{"formula": "I7 In1", "sg": "P-1", "xc": "r²SCAN+rVV10", "remark": "without LO-TO splitting", "top zone-centre optical mode [1/cm]": 163}
{"formula": "Cu2 Mg1 S3 Se1 Si1", "sg": "Cm", "xc": "DFT-r2SCAN", "atomic volume [A^3/atom]": 19.4}
{"formula": "In1 Li2 Mg1", "sg": "Fm-3m", "xc": "DFT-r2SCAN", "ρ_calc [g/cc]": 3.42, "decomposition energy ΔEd (compound minus competing phases) [meV/atom]": 24, "cohesive energy (E_coh) [eV per atom]": 2.09, "electronic DOS g(EF) [per eV per atom]": 0.29}
{"formula": "Co2GeAs", "sg": "P21/c", "case": "(100) surface, no spin", "xc": "DFT-PBEsol", "E_surf [J/m2]": 1.93}
{"formula": "Mg2 Sb2 Sr1", "sg": "P-3m1", "xc": "TASK", "calculated band-gap energy [eV]": 2.06}
{"formula": "Rh3 Te8", "sg": "R-3", "xc": "a calculation of the electrons' pair interaction (RPA screening on LDA's bands)", "Coulomb parameter μ": 0.23}
{"formula": "Si1 Te1 Y2", "sg": "R-3m", "case": "temperature: 300, mass of: Si, mass: 69.7", "xc": "Boltzmann equation in r²SCAN, with Si's mass set to 69.7", "remark": "without scattering by electrons; metallic, and in good metals electrons carry most of the heat; the lattice part leaves out scattering by electrons, so may be too high", "κL along b at 300 K (r2SCAN, phonon BTE, modified mass for one element) [W/m-K]": 12.87, "r²SCAN Boltzmann transport lattice thermal conductivity κ_lat along c at 300 K with an artificial mass for one element [W/m-K]": 13.19}
{"formula": "Li1 Pd6 Ti1", "sg": "P4/mmm", "case": "(1 0 0) face", "xc": "DFT-r2SCAN", "workfunction [eV]": 3.91}
{"formula": "β-InSe", "xc": "r²SCAN+rVV10", "lattice contribution to the thermal conductivity along a at 300 K (Boltzmann transport, r2SCAN functional) [W/m-K]": 12.03, "b-axis κl at T = 300 K obtained by solving the BTE with the r²SCAN functional [W/m-K]": 12.03, "lattice thermal conductivity κL in the c direction at 300 K from the phonon BTE with the r2SCAN functional [W/m-K]": 1.68, "thermal-conductivity-weighted median phonon mean free path at 300 K from r2SCAN BTE calculations [nm]": 98.9, "r2SCAN-BTE orientationally averaged lattice thermal conductivity at 300 K in the isotopically pure limit [W/m-K]": 8.75, "Γ_4ph/Γ_total of heat-carrying phonons at 300 K (r2SCAN, BTE) [%]": 16.7, "lab value": "InSe (R3m): thermal conductivity = 0.76 W/(m K) (along c, 295 K, time-domain thermoreflectance); InSe (γ, R3m): thermal conductivity = 8.5 W/(m K) (in the basal plane)"}
{"formula": "Na2 O13 Ti6", "sg": "C2/m", "xc": "DD-r²SCANH", "calculated band-gap energy [eV]": 5.33, "lab value": "band gap = 3.5 eV (powder)"}
{"formula": "Al2SiTe", "sg": "C2/m", "xc": "r²SCAN+rVV10 with independent particles and HSE06's gap, where absorption reaches 1 per μm", "remark": "by direct transitions alone, 1.28 eV above the indirect gap", "photon energy at which the absorption coefficient reaches 1 μm⁻¹ [eV]": 1.93}
{"formula": "O6 Ru1 Sr4", "sg": "R-3c", "xc": "Boltzmann equation in r²SCAN", "off-diagonal share of the lattice thermal conductivity at 300 K from r2SCAN Boltzmann transport [%]": 11.00, "average phonon linewidth-to-frequency ratio at 300 K from the Boltzmann transport equation with r2SCAN [%]": 2.10}